{"compound": "C1 S2", "space_group": "No. 136", "method": "HSE06+D3", "theoretical direct band gap [eV]": 4.074}
{"compound": "CoCu4Ti7 intermetallic", "space_group": "No. 35", "method": "r²SCAN", "average DOS within approximately ±0.4 eV of the Fermi level [states/eV per atom]": 1.192}
{"compound": "C14H10Br4FeS9", "space_group": "No. 2", "system": "under 4 GPa pressure", "method": "BEEF-vdW", "remark": "doubtful: the cell isn't fully relaxed", "largest local spin magnetic moment μ_spin [μ_B]": 3.630}
{"compound": "As2 Cs1 Mg3 P1 Zn1", "space_group": "No. 25", "method": "MACE-MPA-0+D3(BJ) (machine-learned potential)", "formation energy [eV per atom]": -0.55}
{"compound": "Mo1 Pt1 Se2 Te2", "space_group": "No. 164", "method": "vdW-DF-cx", "theoretical bandgap [eV]": 0.00}
{"compound": "Zr2Co3Ni intermetallic", "space_group": "No. 166", "system": "biaxial ε∥ = +1.5%, (10-10) plane", "method": "r²SCAN+SOC", "average DOS within approximately ±0.2 eV of the Fermi level [states/eV per atom]": 1.268}
{"compound": "orthorhombic PdGe", "method": "PET-OMAD-S (machine-learned potential)", "atomic volume [Å^3/atom]": 15.8, "expt.": "volume 15.75 Å³/atom (diffraction)"}
{"compound": "ordered PbMo0.5W0.5O4", "space_group": "No. 82", "system": "in the Ba2MoWO8 lattice", "method": "HSE06", "theoretical direct band gap [eV]": 4.678, "orientationally averaged effective hole mass (harmonic average) [m0]": 1.642}
{"compound": "strontium chromium sulfide (Sr3Cr2S8)", "space_group": "No. 166", "method": "r²SCAN", "average DOS within approximately ±0.4 eV of the Fermi level [states/eV per atom]": 0.317, "spin polarization near the Fermi level [%]": 97.67, "largest local spin magnetic moment μ_spin [μ_B]": 1.330}
{"compound": "S5 Se1 Sn2 W1", "space_group": "No. 156", "method": "rev-vdW-DF2", "formation energy [eV per atom]": -0.44}
{"compound": "Ga2Al5Bi7 intermetallic", "space_group": "No. 160", "method": "r²SCAN", "atomic volume [Å^3/atom]": 32.2}
{"compound": "As1 Bi1 Mn1 O5", "space_group": "No. 2", "method": "HSE06", "cell length a [Å]": 5.407, "cell length b [Å]": 6.950, "c [Å]": 6.954, "theoretical density [g/cm3]": 6.162, "average nearest-neighbor distance [Å]": 1.844}
{"compound": "Ta5VCo10", "space_group": "Immm", "system": "+3% biaxial strain in the (001) plane, other dimensions held", "method": "HSE06", "magnetization M [μB per atom]": 0.95}
{"compound": "LiCoC4O4", "space_group": "I-4m2", "method": "HSE06", "formation energy [eV per atom]": -0.67}
{"compound": "Ge2 Nb1 Si4 W2", "space_group": "No. 42", "system": "-2.25% axial strain in the [010] direction", "method": "r²SCAN", "cell length a [Å]": 4.652, "cell length b [Å]": 7.855, "c [Å]": 13.93, "theoretical density [g/cm3]": 9.374, "average nearest-neighbor distance [Å]": 2.599, "minimum first-shell distance around Si [Å]": 2.568}
{"compound": "TaCo2", "space_group": "Fd-3m", "system": "at 6 GPa", "method": "PBEsol", "magnetization M [μB per atom]": 0.17}
{"compound": "HfIrPd intermetallic", "space_group": "No. 63", "method": "WC", "average DOS within approximately ±0.2 eV of the Fermi level [states/eV per atom]": 0.562}
{"compound": "Co8Rh3 intermetallic", "space_group": "No. 12", "method": "SevenNet-0 (machine-learned potential)", "formation energy [eV per atom]": 0.01}
{"compound": "LiGaGeSe4", "space_group": "I-4", "method": "GAM", "formation energy [eV per atom]": -0.56}
{"compound": "SnPb2Si13", "space_group": "P-42m", "system": "-2.4% biaxial strain in the (001) plane", "method": "HSE06", "theoretical bandgap [eV]": 0.00}
{"compound": "Ruddlesden-Popper Sr2SnO4", "space_group": "No. 139", "method": "HSE06", "cell length a [Å]": 4.060, "c [Å]": 12.61, "theoretical density [g/cm3]": 5.719, "average nearest-neighbor distance [Å]": 2.144, "minimum first-shell distance around Sn [Å]": 2.030, "distance from Sn to its farthest first-shell neighbor [Å]": 2.057, "expt.": "a = 4.037, c = 12.53 Å (K2MgF4 type)"}
{"compound": "CaIn2GeO6", "space_group": "R3", "system": "R3 order with 80% unlike pairs", "method": "MACE-MPA-0 (machine-learned potential)", "energy difference ΔE with respect to the R-3 arrangement having 40% dissimilar-atom pairs [meV per atom]": -12.11}
{"compound": "beta-acetonitrile (C2H3N)", "system": "under 3 GPa pressure", "method": "HSE12", "effective mass of electrons [m0]": 0.95}
{"compound": "palladium germanide (Pd4Ge)", "space_group": "No. 125", "method": "HSE06", "remark": "doubtful", "average DOS within approximately ±0.2 eV of the Fermi level [states/eV per atom]": 0.323}